First-principles data

Te3SeO8 [C2] / HSEsol / calculated energy band gap: 4.21 eV
KLiHgF6 [P312] / HSE06 hybrid DFT / calculated energy band gap: 0.00 eV
RePd8 [I4/mmm] / HSEsol / calculated energy band gap: 0.00 eV
Ga4Al2N3As3 [P-4m2] / HSE06 hybrid DFT / calculated energy band gap: 0.00 eV
Si4GeSn3 [Cmm2], biaxial ε∥ = +1.5%, (001) plane / HSE06 hybrid DFT (remark: doubtful) / calculated energy band gap: 0.24 eV
TiSiO4 [F-43m], +1.5% biaxial strain in the (001) plane / PBE0 / calculated energy band gap: 6.41 eV
AgAuZnSiSe4 [I-4] / DFT-LDA / calculated energy band gap: 0.00 eV
Nb2Al [I4/mcm] / r2SCAN meta-GGA / calculated energy band gap: 0.00 eV [expt.: Nb2Al (P42/mnm): band gap = 0 eV (a metal, no gap)]
cubic magnesium peroxide, +1.5% axial strain in the [001] direction / HSE06 hybrid DFT / calculated energy band gap: 6.49 eV [expt.: MgO2 (Pa-3): optical gap = 4.41 eV (nanostructure, UV-Vis absorption)]
LiBa4CuC2O10 [I-42m], +0.75% axial strain in the [100] direction / HSE06 hybrid DFT / calculated energy band gap: 2.77 eV
scandium dioxide (ScO2) [C2/m], +1.5% axial strain in the [100] direction / BLYP / calculated energy band gap: 3.20 eV
HgPbZn3S3Te2 [Cm] / r2SCANh / calculated energy band gap: 1.80 eV
Ti4ZnInN2 [P-6m2], -2% axial strain in the [1-100] direction / LAK / calculated energy band gap: 0.00 eV
titanium aluminide (TiAl) [Pmma] / PBEsol+DMFT / calculated energy band gap: 0.00 eV [expt.: TiAl (P4/mmm): band gap = 0 eV (metallic, no gap)]
SnWMoS6 [Cm], -1% axial strain in the [010] direction / DD-PBE0 / calculated energy band gap: 0.63 eV
potassium hydride (KH) [R3m] / M06-2X / calculated energy band gap: 6.09 eV